Computed values

AlYLa2O6 in R-3 / GGA-PBEsol / direction-averaged hole mass mh (harmonic mean): 1.396 m₀ / Hill-averaged shear modulus GH: 51.52 GPa / modulus of elasticity (Hill average): 139.1 GPa / elastic stiffness constant C11: 270.4 GPa / elastic stiffness constant C12: 119.3 GPa
2H-silicon carbide, uniaxially strained by +1% along [11-20] / Tersoff (force field) / atomic volume: 10 Å³ per atom; vs observed: unstrained SiC (P63mc): volume 10.34 Å³/atom (diffraction)
AuMoZr2 in P4/mmm / mBEEF / density of states within about 0.2 eV of the Fermi energy: 0.744 states/eV per atom / average electron speed at the Fermi level: 4.143 10⁵ m/s
Sn3Ag in P4/mmm / HSEsol+SOC / calculated band gap: 0.0 eV